Computed values

Q: What does r²SCAN+rVV10 give for WRuCoNi [Pmmm]?
A: The ΔEf is 0.0 eV/atom.

Task: estimate the HSE06 result for ZrGeSb [P4/nmm].
Answer: wavenumber of the lowest-lying optical phonon at the Brillouin zone centre (negative if imaginary) 101.6 cm⁻¹

Q: What does PBEsol give for BeCdSeTe [Pmm2, #25] (+1.5% (100) biaxial strain)?
A: The wavenumber of the lowest-lying optical phonon at the Brillouin zone centre (negative if imaginary) is 65.06 cm⁻¹.

Task: estimate the rVV10 result for PtCl3I [C2/m, #12] (-2.4% (001) biaxial strain) (remark: without LO-TO splitting).
Answer: highest phonon wavenumber at q = 0 (without LO–TO splitting) 300 cm⁻¹

Task: estimate the MACE-MPA-0 (machine-learned potential) result for B2 NiMn (+4.5% axial strain in the [111] direction) (remark: without LO-TO splitting).
Answer: highest phonon wavenumber at q = 0 (without LO–TO splitting) 228 cm⁻¹

As measured, SrCl2 (Fm-3m) has a volume of 28.30 Å³/atom (diffraction).
Q: What does r²SCAN give for fluorite-type SrCl2 [Fm-3m, #225]?
A: The average volume per atom is 29 Å³/atom.

Q: What does r²SCAN give for Ba3Lu2O7 [I4/mmm, #139]?
A: The density of electronic states g(E) within roughly 0.4 eV on either side of the Fermi level is 0.870 states/eV per atom.

Q: What does r²SCAN give for Sr2Ca2SbBiO [I4mm] (+1% uniaxial strain along [001])?
A: The average volume per atom is 28 Å³/atom.